{"compound": "Li5MgHf18N24", "space_group": "P-3m1", "method": "DFT (PBEsol)", "bulk modulus [GPa]": 255}
{"compound": "Sc2Hf3GaSb3", "space_group": "P63/mcm", "system": "element: Sb", "method": "r²SCAN+rVV10, harmonic", "single-axis r.m.s. atomic displacement √⟨u²⟩ of Sb at T = 298 K (r2SCAN with van der Waals correction) [Å]": 0.071}
{"compound": "LaY₃BiTe₃", "space_group": "Pm3̄m", "method": "r2SCAN meta-GGA", "avg. imaginary dielectric constant from band-to-band transitions (800–2500 nm)": 3.1, "mean absorption cross section per unit volume of a small sphere in water at wavelengths from 700 to 1350 nm [μm² per μm³]": 21.2, "mean absorption cross section per unit volume of a small sphere in water at wavelengths from 400 to 700 nm [μm² per μm³]": 13.7}
{"compound": "Er₃Fe₂C₃", "space_group": "Pnma", "method": "r2SCAN meta-GGA", "bulk modulus [GPa]": 119}
{"compound": "PbTeO3", "space_group": "P41", "method": "r2SCAN meta-GGA", "theoretical density [g/cm³]": 7.37, "decomposition energy (negative if stable) [meV per atom]": -10, "E_coh [eV/atom]": 3.94, "experiment": "PbTeO3 (plumbotellurite): density = 7.16 g/cm³ (X-ray)"}
{"compound": "Pa₃Rh₃Sb₄", "space_group": "R3m", "method": "r2SCAN meta-GGA", "magnetization M [Bohr magnetons per atom]": 0.00}
{"compound": "Cd₂Se₇O₁₆", "space_group": "P1", "method": "r2SCAN meta-GGA", "average volume per atom [Å³/atom]": 16.1}
{"compound": "TmRhTe", "space_group": "F4̄3m", "system": "element: Te", "method": "r²SCAN+rVV10, harmonic", "single-axis r.m.s. atomic displacement √⟨u²⟩ of Te at T = 298 K (r2SCAN with van der Waals correction) [Å]": 0.069}
{"compound": "Sc₄SiSe₃", "space_group": "I4/mmm", "method": "r2SCAN meta-GGA", "theoretical density [g/cm³]": 4.52, "decomposition energy (negative if stable) [meV per atom]": 2, "E_coh [eV/atom]": 5.16, "total density of states (TDOS) at EF [per eV per atom]": 0.41}
{"compound": "LaCo₃O₆", "space_group": "Cmcm", "method": "r2SCAN meta-GGA", "bulk modulus [GPa]": 163}
{"compound": "Cu₂CdSiSe₃S", "space_group": "Cm", "method": "r2SCAN meta-GGA", "modulus of rigidity (G) [GPa]": 27, "Young's modulus [GPa]": 72}
{"compound": "TiMoRe₂", "space_group": "P4/mmm", "method": "r2SCAN meta-GGA", "bulk modulus [GPa]": 289}
{"compound": "Cs₁₆Pb₄Hf₃O₁₂", "space_group": "P4̄3n", "method": "HSE06 hybrid DFT", "calculated VBM–CBM gap [eV]": 2.33}
{"compound": "HfTi3Nb2Mo2", "space_group": "R3m", "method": "r2SCAN meta-GGA", "theoretical density [g/cm³]": 8.39, "E_coh [eV/atom]": 5.60, "total density of states (TDOS) at EF [per eV per atom]": 1.175}
{"compound": "RbHf₆(CN₂)₂F₂₁", "space_group": "C2/m", "method": "r²SCANh", "static dielectric constant": 7.2}
{"compound": "Lu₂O₃", "space_group": "R3̄c", "method": "r2SCAN meta-GGA", "theoretical density [g/cm³]": 9.72, "decomposition energy (negative if stable) [meV per atom]": 44, "E_coh [eV/atom]": 7.25, "experiment": "Lu2O3 (cubic, Ia-3): density = 9.41 g/cm³ (298 K)"}
{"compound": "Ca₄(O₂)F₆", "space_group": "P6₃/mmc", "method": "r²SCAN+rVV10", "modulus of rigidity (G) [GPa]": 41, "Young's modulus [GPa]": 107}
{"compound": "SrHfTi₂O₇", "space_group": "I4̄m2", "system": "gap: G0W0", "method": "G0W0@r²SCAN", "calculated smallest direct gap from G₀W₀, neglecting the electron–hole interaction [eV]": 4.12}
{"compound": "CuGeO₃", "space_group": "Pmma", "method": "HSE06 hybrid DFT", "average volume per atom [Å³/atom]": 13.2, "experiment": "volume = 11.95 Å³/atom (diffraction)"}
{"compound": "HgS", "space_group": "P3₁21", "method": "HSE06 hybrid DFT", "enthalpy of formation [eV/atom]": -0.25, "experiment": "formation enthalpy = -58.2 kJ/mol, or -0.302 eV/atom (298 K, red form)"}
{"compound": "SnICl", "space_group": "Pnma", "method": "rev-vdW-DF2", "calculated VBM–CBM gap [eV]": 2.25}
{"compound": "Y₄Al₄O₁₁", "space_group": "P1", "method": "r2SCAN meta-GGA", "highest principal lattice thermal conductivity (LTC) at room temperature from an r2SCAN phonon BTE calculation [W m-1 K-1]": 10.43}
{"compound": "ZnAlAsSe", "space_group": "P3̄m1", "method": "r²SCAN+rVV10", "enthalpy of formation [eV/atom]": -0.55}
{"compound": "Sc4HO2", "space_group": "P-42m", "method": "r²SCAN+rVV10", "bulk modulus [GPa]": 103}